[DFT (r2SCAN)] Tl6WO12 in R-3: density = 10.27 g cm⁻³, energy relative to competing phases = -3 meV atom⁻¹, cohesive energy = 3.98 eV/atom
[DFT (r2SCAN)] Na3Ag in Pmmn: density = 2.75 g cm⁻³, energy relative to competing phases = 72 meV atom⁻¹, cohesive energy = 1.48 eV/atom, DOS at the Fermi level = 0.34 per eV per atom
[r2SCAN+rVV10] PbAl2Te4 in P4/nbm: density = 5.72 g cm⁻³, energy relative to competing phases = 15 meV atom⁻¹, cohesive energy = 3.46 eV/atom
[r2SCAN+U] W17O47 in P2/m: density = 7.42 g cm⁻³, energy relative to competing phases = -10 meV atom⁻¹, DOS at the Fermi level = 0.06 per eV per atom
[optB86b-vdW] NaCu2Te2 in P-3m1: density = 5.74 g cm⁻³, energy relative to competing phases = 16 meV atom⁻¹, DOS at the Fermi level = 0.55 per eV per atom
[DFT (r2SCAN)] wurtzite BP in P63mc: density = 2.97 g cm⁻³, energy relative to competing phases = 14 meV atom⁻¹, cohesive energy = 5.26 eV/atom [experiment: BP (F-43m): cohesive energy 5.14 eV per atom (with the zero-point energy taken out); BP (cubic, F-43m): density 2.97 g/cm³ (theoretical density)]
[r2SCAN+rVV10] PtIn6Ge2O9 in Fm-3m: density = 7.64 g cm⁻³, energy relative to competing phases = -25 meV atom⁻¹, cohesive energy = 4.77 eV/atom
[r2SCAN+rVV10] LaAsP in P21/c: density = 5.66 g cm⁻³, energy relative to competing phases = 15 meV atom⁻¹, cohesive energy = 4.87 eV/atom
[DFT (r2SCAN)] NaAgPdSe2 in C2/m: density = 5.55 g cm⁻³, energy relative to competing phases = 29 meV atom⁻¹, cohesive energy = 3.20 eV/atom
[r2SCAN+rVV10] CsZn4As3 in P4/mmm: density = 5.65 g cm⁻³, energy relative to competing phases = -41 meV atom⁻¹, cohesive energy = 2.48 eV/atom
[DFT (r2SCAN)] CaY4Ge3O13 in P63: density = 4.98 g cm⁻³, energy relative to competing phases = 24 meV atom⁻¹, cohesive energy = 6.21 eV/atom
[DFT (r2SCAN)] RuRh8 in I4/mmm: density = 12.45 g cm⁻³, energy relative to competing phases = -1 meV atom⁻¹, cohesive energy = 5.52 eV/atom, DOS at the Fermi level = 1.03 per eV per atom
[r2SCAN+rVV10] ScNb2O6 in P42/mnm: density = 5.10 g cm⁻³, energy relative to competing phases = 51 meV atom⁻¹, cohesive energy = 7.02 eV/atom, DOS at the Fermi level = 0.20 per eV per atom
[r2SCAN+U] Ni3(PO4)2 in Cmce: density = 4.83 g cm⁻³, energy relative to competing phases = 23 meV atom⁻¹
[r2SCAN+rVV10] Nd3UO6Cl3 in P63/m: density = 6.91 g cm⁻³, energy relative to competing phases = -26 meV atom⁻¹
[DFT (r2SCAN)] Lu2CoGe6 in Amm2: density = 8.50 g cm⁻³, energy relative to competing phases = 52 meV atom⁻¹, cohesive energy = 4.48 eV/atom, DOS at the Fermi level = 0.39 per eV per atom